Computed values

r2SCAN meta-GGA predicts that tetragonal Ag₂Cu₂O₃ in I4₁/amd, no. 141 has an atomic volume of 13.3 Å^3/atom. Experiment gives it a volume of 13.22 Å³/atom (diffraction).
DFT (PBEsol) predicts that orthorhombic Mg₁₄Si₅O₂₄ in Pbam, no. 55 ((001) biaxial strain, ε = -1%) has an atomic volume of 9.7 Å^3/atom. Measurements on unstrained Mg14Si5O24 (Pbam) find a volume of 9.72 Å³/atom (diffraction).
r2SCAN meta-GGA gives In2GaAlN4 in Amm2 an atomic volume of 13.1 Å^3/atom.
DFT (PBEsol) predicts that monoclinic BaCaAl₄O₈ in Pm, no. 6 ((100) biaxial strain, ε = -0.75%) has an atomic volume of 11.1 Å^3/atom.
PET-OMat-S (machine-learned potential) gives Mg3LiCu2 in P4/mmm an atomic volume of 16.8 Å^3/atom.
rev-vdW-DF2 gives monoclinic SrGe₂I₆ in C2/m, no. 12 ((001) biaxial strain, ε = -1%) an atomic volume of 38.8 Å^3/atom.
DFT (PBEsol) gives monoclinic HgPbSSe in P2/m, no. 10 (at 3 GPa) an atomic volume of 23.2 Å^3/atom.
r2SCAN meta-GGA predicts that trigonal Y₂NOCl in P3m1, no. 156 has an atomic volume of 17.7 Å^3/atom.
EAM (force field) predicts that Co2PdFe9 in P4/mmm has an atomic volume of 11.8 Å^3/atom.
PET-OMat-S+D3(BJ) (machine-learned potential) gives monoclinic Bi₂SSeTe in Pm, no. 6 an atomic volume of 29.2 Å^3/atom.
DFT (PBEsol) predicts that hexagonal W₂In₂C in P6₃/mmc, no. 194 has an atomic volume of 16.4 Å^3/atom.
BEEF-vdW predicts that RuIr2Co in Pmmm (spins parallel) (remark: doubtful) has an atomic volume of 13.6 Å^3/atom.
DFT (PBEsol) predicts that rhombohedral BeHgZn₂Se₄ in R3m, no. 160 ([0001] axis strained uniaxially by +2%) has an atomic volume of 22.7 Å^3/atom.
PET-OMAD-S (machine-learned potential) gives monoclinic BiTeS in C2/m, no. 12 ((001) biaxial strain, ε = +1%) an atomic volume of 30.2 Å^3/atom.
r2SCAN meta-GGA gives monoclinic Hf₅Ti₃Cr₆ in Pm, no. 6 an atomic volume of 16.2 Å^3/atom.
DFT (PBEsol) predicts that Be2SnSiPAs3 in P1 has an atomic volume of 19.7 Å^3/atom.
HSE06 hybrid DFT gives orthorhombic Ti₅SnGa₂O₂ in Amm2, no. 38 an atomic volume of 14.7 Å^3/atom.
HSE06+D3 gives monoclinic C₈H₄N₂ in P2₁/c, no. 14 (at 1.5 GPa) an atomic volume of 10.3 Å^3/atom. In experiments on C8H4N2 (P21/c) at ambient pressure, the volume is 11.77 Å³/atom (293 K, diffraction).
DFT (PBEsol) gives trigonal Y₂Pt₄InGa in P3̄m1, no. 164 an atomic volume of 19.0 Å^3/atom.
r²SCAN+D3(BJ) gives triclinic Pt₂S₃Te in P1̄, no. 2 an atomic volume of 20.8 Å^3/atom.
rVV10 predicts that monoclinic C₄H₁₀N₂O₄ in P2₁/c, no. 14 has an atomic volume of 8.4 Å^3/atom. In experiments on C4H10N2O4 (P21/c), the volume is 7.74 Å³/atom (313 K, diffraction).
SG4 predicts that Nb4Ir3Pt in P2/m has an atomic volume of 15.6 Å^3/atom.
DFT (PBEsol) predicts that CaCuFeGe2 in I-4m2 (-1.2% biaxial strain in the (001) plane) (remark: not the ground state) has an atomic volume of 16.6 Å^3/atom.
r2SCAN meta-GGA gives Hf2NbAl in Cmcm (-1% uniaxial strain along [001]) an atomic volume of 19.2 Å^3/atom.